Calculated properties

PET-OMat-S (machine-learned potential) gives orthorhombic NaSn2Te3 (space group Immm) a G_Hill of 15.16 GPa, an isotropic Young's modulus in the Voigt–Reuss–Hill (VRH) scheme of 39.23 GPa, a Poisson's ratio (Voigt–Reuss–Hill average) of 0.294, a polycrystalline longitudinal sound velocity of 3.050 km s⁻¹, a shear sound speed (polycrystalline) of 1.647 km s⁻¹ and a Debye characteristic temperature from elastic data of 172.6 K. rVV10 gives orthorhombic RuF2I2 (space group Cmmm) an atomic volume of 22.0 Å^3/atom. HSE06 predicts that tetragonal LiZnCdGaSe4 (space group I-4) (biaxially strained by +2.25% in the (110) plane, cell otherwise fixed) has an electron band mass of 0.17 mₑ. r²SCAN+D3(BJ) predicts that cubic Sr2AuSb (space group Fm-3m) has a calculated Eg of 0.82 eV. PBEsol predicts that rhombohedral IrCo2CuAl4 (space group R-3m) has a ΔHf of -0.59 eV per atom. r2SCAN gives monoclinic Li2YScS4 (space group P2/m) (keeping the Li2YScSe4 lattice) a Debye characteristic temperature from elastic data of 319.9 K. PET-MAD-S 1.6 (machine-learned potential) gives IrPTe (space group P21/c) a lowest Γ-point phonon frequency excluding acoustic modes (imaginary reported as negative) of 97.75 1/cm. Measurements on unstrained Sr2TiO4 (I4/mmm) find an electronic permittivity of 4.5 (powder, infrared reflectivity fit). PBEsol predicts that layered perovskite Sr2TiO4 (biaxially strained by +1.5% in the (001) plane, cell otherwise fixed) has a lowest Γ-point phonon frequency excluding acoustic modes (imaginary reported as negative) of 67.11 1/cm, an average high-frequency dielectric constant of 5.030, a polarization-averaged long-wavelength refractive index of 2.243 and a birefringence (ne − no) of -0.062. vdW-DF-C09 predicts that BaMg5Cd2 (space group Immm) has a density of states within about 0.2 eV of the Fermi energy of 0.531 states/eV per atom. LDA gives Ca6Pt2Au (space group P-31m) a density of states within about 0.2 eV of the Fermi energy of 0.565 states/eV per atom. HSE06 gives orthorhombic TaCoGa2 (space group Cmcm) a ΔHf of -0.11 eV per atom. optB86b-vdW predicts that cubic TiPd7 (space group Fm-3m) (at 3 gigapascals) has an atomic volume of 14.6 Å^3/atom.